Calculated properties

W2Mo2S7Te (space group No. 6), Br_Te, 1 in 4 by optB88-vdW (remark: doubtful: it includes the strain energy of another functional's geometry) -> substitutional energy 0.2 eV
In3Ga2Te5 (space group I4/mmm), (110) surface, 12.1 Å film by GGA-PBEsol -> workfunction 4.5 eV
intermetallic PtCu3 (space group No. 194) by r²SCAN+SOC -> E_f -0.1 eV per atom; vs experiment: PtCu3 (Pm-3m): formation enthalpy -43.2 kJ/mol
wurtzite AlAs by PBE0 -> absorption edge at α = 10 μm⁻¹ 4.195 eV, reflectivity R(λ = 589 nm) 23.39 %, refractive index at 589 nm 2.873, Im(ñ) at 589 nm 0.000, refractive index at 193 nm 2.430, Im(ñ) at 193 nm 3.262; vs experiment: AlAs (F-43m): refractive index 2.97 (300 K)
rutile SnO2 (space group No. 136), (101) face, 13.3 Å film by GGA-PBEsol -> surface energy γ 1.6 J/m2
aluminum indium gallium phosphide (AlInGa3P5) (space group No. 8) by optB88-vdW -> directionally averaged hole effective mass (harmonic mean) 0.221 m₀
C15 TiCr2, Cu_Ti, 1 in 8 by r²SCAN -> lattice constant a 6.783 Å, average of the 16 shortest interatomic distances from the doping site 2.838 Å, ΔV/V (per-atom volumes) -1.147 %
yttrium scandium gallium nitride (YSc2GaN4) (space group No. 6), Vac_N⁰ (next to 1 Ga, 1 Sc and 2 Y), 32-atom cell, from the pure elements by MACE-MPA-0 (machine-learned potential) -> formation enthalpy 2.6 eV
Al2MoO6 (space group P42/mnm), (100) surface, 9.0 Å film by r²SCAN -> EA 6.7 eV
Ti4C2O (space group No. 12), (001) face, 4.6 Å film by optB88-vdW -> near-Fermi-level density of states (DOS, window half-width ≈ 0.2 eV) 0.724 states/eV per atom
PtPd3Al3Si (space group R3), Ag substituting for Pt, 1 in 4 by GGA-PBEsol -> near-Fermi-level density of states (DOS, window half-width ≈ 0.4 eV) 0.271 states/eV per atom
V6CrOsRu4 (space group Immm) by GGA-PBEsol -> B0 279 GPa
intermetallic Mo2RhPt (space group No. 123) by PBEsol+DMFT -> maximum long-time d-shell magnetic moment in the paramagnetic phase 0.130 Bohr magnetons, highest instantaneous on-site magnetic moment of the d electrons 1.771 Bohr magnetons
WMo3P6As2 (space group Cm), Te substituting for P (site 2 of 6), 1 in 18 by PET-OMAD-S (machine-learned potential) -> substitutional energy 2.4 eV
SbVO4 (space group No. 88) by HSE -> average volume per atom 12 Å3/atom
manganese iron silicide (MnFeSi) (space group No. 189), (10-10) face, 5.5 Å film by r²SCAN -> near-Fermi-level density of states (DOS, window half-width ≈ 0.2 eV) 0.549 states/eV per atom, spin polarisation in the vicinity of the Fermi level -32.45 %, largest local spin magnetic moment μ_spin 3.633 Bohr magnetons
HfTiAsP (space group No. 187) by HSE (remark: doubtful: it includes the strain energy of another functional's geometry) -> E_f -1.3 eV per atom
Cs2SnCl3Br (space group No. 107), Ga_Sn, 1 in 5 by r²SCAN -> calculated largest spacing between adjacent energy levels near the Fermi level 1.088 eV, calculated energy gap between occupied and unoccupied states 0.000 eV
intermetallic RuPb2 (space group No. 136) by HISS -> average volume per atom 25 Å3/atom
lutetium thallium fluoride (Lu2TlF7) (space group No. 65), (100) face, 3.4 Å film by PET-MAD-S 1.6 (machine-learned potential) -> surface energy γ 0.5 J/m2
intermetallic La3Co3Bi (space group No. 176), (0001) face, 10.6 Å film by GGA-PBEsol -> near-Fermi-level density of states (DOS, window half-width ≈ 0.2 eV) 0.920 states/eV per atom, largest local spin magnetic moment μ_spin 0.000 Bohr magnetons, spin polarisation in the vicinity of the Fermi level -25.62 %
magnesium zinc oxide (Mg5Zn3O8) (space group No. 156), Vac_Mg⁰ (site 2 of 5), 48-atom cell, from the pure elements by MS2 (remark: doubtful: it includes the strain energy of another functional's geometry) -> formation enthalpy 8.2 eV
copper niobium oxide (CuNb2O6) (space group No. 2), (100) face, 14.6 Å film by r²SCAN+D3(BJ) (remark: not the ground state) -> largest local spin magnetic moment μ_spin 0.692 Bohr magnetons
K3Na3Bi2 (space group P3m1), (11-20) surface, 14.1 Å film by HSE -> valence band maximum below the vacuum level 2.9 eV